Computed values

Within vdW-DF, CuAg3I4 (P-43m) is found to have a B0 of 24 GPa.

HfPd2Li (Fm-3m) was studied in PBEsol, where its B0 equals 133 GPa.

NbTiN2 (R3m) was studied in PBEsol, where its B0 equals 228 GPa.

Within PBEsol, chalcopyrite zinc tin arsenide is found to have a B0 of 61 GPa.

NaI (Fm-3m) (at 1.5 GPa) was studied in PET-OMAD-S (machine-learned potential), where its B0 equals 23 GPa. In experiments on NaI (Fm-3m) at ambient pressure, the bulk modulus is 15.95 GPa.

zincblende cadmium selenide (F-43m) (+1% equibiaxial strain in (001)) was studied in PBEsol, where its B0 equals 50 GPa. In experiments on unstrained CdSe (P63mc), the bulk modulus is 55 GPa.

Within r2SCAN, TiNbCN (P4/mmm) is found to have a B0 of 301 GPa.

Within PBEsol, Hf3ZrC4 (Pm-3m) is found to have a B0 of 251 GPa.